DFT-r2SCAN run on trigonal Cu5Ni (11-20) surface (P-3m1, trigonal), film thickness 6.3 Å finished: vacuum work function = 4.43 eV
HISS run on ZrCuGa (Pnma), (100) surface, 12.9 Å film finished: vacuum work function = 4.68 eV
SCAN+rVV10 run on tetragonal MoO6Ta2 (001) surface (P42/mnm, tetragonal), film thickness 4.3 Å finished: vacuum work function = 3.45 eV
DFT-PBEsol run on orthorhombic Al5CaNiPd (100) surface (Imm2, orthorhombic), film thickness 9.8 Å finished: vacuum work function = 4.10 eV
TM run on body-centered cubic V (0001) surface, film thickness 10.6 Å finished: vacuum work function = 4.01 eV; vs experiment: V (Im-3m): work function = 4.3 eV
MS-PBEl run on tetragonal Cu2MoNi (110) surface (P4mm, tetragonal), film thickness 3.7 Å finished: vacuum work function = 4.40 eV
HISS run on C2TaW, (11-20) surface slab, approx. thickness 7 Å, Mo instead of the outermost Ta finished: vacuum work function = 4.69 eV
DFT-HSE06 run on tetragonal Ag2BaInMg (100) surface (I-4m2, tetragonal), film thickness 6.8 Å (remark: doubtful) finished: vacuum work function = 3.17 eV